DFT results

With EV93, we obtain for MgPb₂S₂Se (space group P3m1) a calculated widest gap near the Fermi level of 0.955 eV and a calculated gap between filled and empty levels of 0.955 eV.

Calculations on a Sb atom occupying a Mg lattice site (SbMg) in Mg₂PN₃ (space group Cmc2₁) (12.5% Sb substitution) with HSE yield a calculated widest gap near the Fermi level of 1.398 eV, a calculated gap between filled and empty levels of 1.398 eV, a net spin moment of the cell of 1 μB and a largest spin moment on one atom of 0.173 μB. In experiments on undoped Mg2PN3 (Cmc21), the band gap is 5.0 eV (powder, diffuse reflectance).

With HSE, we obtain for SrCa₅S₆ (space group C2/m) a calculated widest gap near the Fermi level of 3.419 eV and a calculated gap between filled and empty levels of 3.419 eV.

Calculations on a neutral missing Hf atom (VHf) (site 3 of 4) in Hf₄SnS₇Se₃ (space group P3m1) (45 atoms/cell) with DD-r2SCANH yield a calculated widest gap near the Fermi level of 1.411 eV and a calculated gap between filled and empty levels of 1.411 eV.

With HSE, we obtain for Gd substituting for Ti in TiO2-II (space group Pbcn) (1 in 8) a calculated widest gap near the Fermi level of 3.090 eV, a calculated gap between filled and empty levels of 0.446 eV, a net spin moment of the cell of 6 μB and a largest spin moment on one atom of 6.819 μB. When TiO2 (Pbcn) is measured, the band gap is 3.18 eV (powder, nanostructure, valence-loss EELS and UV-VIS diffuse reflectance).

With DD-r2SCANH, we obtain for a C atom occupying a N lattice site (CN) in Sr₄N₂HBr (space group R3̄m) (1/8 substitution) (remark: doubtful) a calculated widest gap near the Fermi level of 2.006 eV.

Calculations on ScTl2BiS4 (space group P2/m) with rev-vdW-DF2 yield a calculated widest gap near the Fermi level of 0.573 eV and a calculated gap between filled and empty levels of 0.573 eV.

Calculations on Sn substituting for C in MnCO3 (space group P2/c) (1 in 6) with r²SCAN (remark: not the ground state) yield a calculated widest gap near the Fermi level of 1.629 eV and a calculated gap between filled and empty levels of 1.629 eV.

With DD-RSH-CAM, we obtain for N substituting for O (site 1 of 3) in PbSnO3 (space group C2/c) (1 in 24) (remark: doubtful) a calculated widest gap near the Fermi level of 2.384 eV. Experiment gives undoped PbSnO3 (Fd-3m) a band gap of 2.8 eV (powder, UV-vis diffuse reflectance).

Calculations on a Sc atom occupying a Ca lattice site (ScCa) in a sheet of CaS₂O₆ (1/4 substitution) with HSE yield a calculated widest gap near the Fermi level of 5.410 eV, a calculated gap between filled and empty levels of 1.962 eV, a net spin moment of the cell of 1 μB and a largest spin moment on one atom of 0.705 μB.

Calculations on a Cl atom occupying a Te lattice site (ClTe) (site 6 of 7) in ScGeSb₃Te₇ (space group P3m1) (1/28 substitution) with HSE yield a calculated widest gap near the Fermi level of 0.395 eV and a calculated gap between filled and empty levels of 0.000 eV.

Calculations on Sc₂InAlN₄ (space group P4mm) with r²SCAN yield a calculated widest gap near the Fermi level of 0.582 eV and a calculated gap between filled and empty levels of 0.582 eV.